First-principles data

We ran AM05 on Sb substituting for Mo in Mo3InSe3 (P63/m) (1 in 12) and found that its calculated largest Eg near the Fermi energy is 0.415 eV and its calculated energy gap between occupied and unoccupied states is 0.000 eV. When undoped Mo3InSe3 (P63/m) is measured, the band gap is 0 eV (a metal, no gap).

When H on the O site in manganese dioxide (P42nm, No. 102) (1 out of 24) is calculated with r2SCAN, the calculated largest Eg near the Fermi energy is 0.297 eV and the calculated energy gap between occupied and unoccupied states is 0.230 eV. Measurements on undoped MnO2 (pyrolusite, P42/mnm) find a band gap of 0.25 eV.

We ran rSCAN on P at a substitutional site in a sheet of carbon (P doping level: 3.12%) and found that its calculated largest Eg near the Fermi energy is 0.459 eV and its calculated energy gap between occupied and unoccupied states is 0.459 eV.

When N substituting for O (3-fold site) in monoclinic HfO2 (P21/c) (12.5% N) is calculated with HSE06@PBE, the calculated largest Eg near the Fermi energy is 2.443 eV, the calculated energy gap between occupied and unoccupied states is 1.786 eV, the total spin moment per cell is 1 μ_B and the maximum local spin moment is 0.258 μ_B. In experiments on undoped HfO2 (monoclinic, P21/c), the band gap is 6.0 eV (approximate).